First-principles data

YCo₂SiC in Cmcm by r²SCAN => formation energy -0.55 eV atom⁻¹
scheelite-type praseodymium(III) arsenate by r²SCAN => modulus of elasticity in shear 61 GPa, Young's modulus of elasticity 161 GPa
RhHgTl3 in C2/m by r²SCAN+rVV10 => modulus of elasticity in shear 13 GPa, Young's modulus of elasticity 35 GPa
BaPtSb in P6̄m2 by the Boltzmann equation for a metal (on r²SCAN's electron-phonon coupling, with PBEsol's spin-orbit correction) => conduction-electron mean free path at 300 K calculated with r2SCAN plus any correction for spin-orbit interaction 4.2 nm, intrinsic (phonon-limited) resistivity ρe-ph at T = 300 K (r²SCAN plus SOC correction, if any) 43.98 μΩ cm, r2SCAN resistivity of a square wire of width 8 nm at 300 K, including any spin-orbit correction 41.1 μΩ cm, Drude relaxation time at 300 K (r2SCAN, with any spin-orbit correction) 6.1 fs, maximum-to-minimum directional resistivity ratio 11.99, lowest principal resistivity ρ_min at 300 K (phonon scattering only) 30.54 μΩ cm
TaNbO4 in I41, (101) surface by r²SCAN (remark: may be polar) => surface energy σ 1.25 J/m²
Ag7Al3 in C2/m by HSE06, intrinsic part, bands filled at 300 K => spin Hall conductivity (HSE06) 30 ħ/e S/cm, collinear spin Hall conductivity from HSE06 with spins parallel to the spin current 110 ħ/e S/cm
SrAg3F6 in Cmmm by HSE06 => theoretical E_gap 1.43 eV
Tl₂MgSiTe₄ in I4̄2m by r²SCAN => average volume per atom 32.4 Å³/atom
ErYAl₂O₆ (211) surface in Pmc2₁ by r²SCAN => surface energy σ 1.72 J/m²
Th5As4Te in C2/m by r²SCAN+rVV10 => bulk elastic modulus 102 GPa
SrGeTeO6 in P312 by Boltzmann equation in r²SCAN => r2SCAN BTE coherent share of κ_lat at 300 K 2.02 %, κL,max/κL,min at 300 K (r2SCAN, BTE) 2.16, minimum over directions of the lattice thermal conductivity κl at 300 K from r2SCAN Boltzmann transport 5.68 W/(m K), average frequency-normalised phonon broadening at 300 K at the r2SCAN level 1.1 %, lattice thermal conductivity (κxx + κyy + κzz)/3 at 300 K in r2SCAN 10.09 W/(m K)
monoclinic copper germanium sulphide by r²SCANh => theoretical E_gap 1.16 eV; vs lab value: band gap 1.59 eV (exciton photoluminescence)
ordered Sc₂Te₀.₅S₂.₅ in C2/m by TASK => theoretical Eg^dir − Eg (TASK) 0.00 eV
LiGe₃SbTe₅ in R3m by HSE06 => theoretical smallest valence-to-conduction band separation at the same k-point 1.08 eV
Na₂HgGeTe₄ in I4̄2m by HSEsol => formation energy -0.50 eV atom⁻¹
Sc₃P₂ in Pnma by r²SCAN+rVV10 => hyperbolic window width ΔE 0.00 eV, chroma C* 9, lightness L* 61, a* (CIE 1976 L*a*b*) 4, b* (yellowness/blueness) -9, lowest plasma energy Ep over electric-field directions 1.38 eV
La₂Ir₅B₄ in Fmmm by r²SCAN => formation energy -0.81 eV atom⁻¹
Rb4NaNb5O15 in Pm by r²SCANh => formation energy -2.70 eV atom⁻¹
Zr₃Be₂B₄ in P6̄2m by r²SCAN => density ρ 5.50 g/cm^3, decomposition energy ΔEd (compound minus competing phases) 0 meV atom⁻¹, crystal binding energy relative to isolated atoms 6.29 eV atom⁻¹, electronic DOS g(EF) 0.25 per eV per atom
Fe₈Zn in I4/mmm by r²SCAN => average volume per atom 11.9 Å³/atom
Fe₈Co₂Si (312̄) surface in C2/m by r²SCAN => surface energy σ 2.49 J/m²
Cu₂MgGeTe₃S in Cm by r²SCAN+rVV10 => theoretical E_gap 0.49 eV
Zr₄ZnGa₃ in Pmm2 by linear response in r²SCAN => electron-phonon coupling parameter λel-ph 0.41
ZnAlSbTe in Pmc21 by r²SCAN => formation energy -0.41 eV atom⁻¹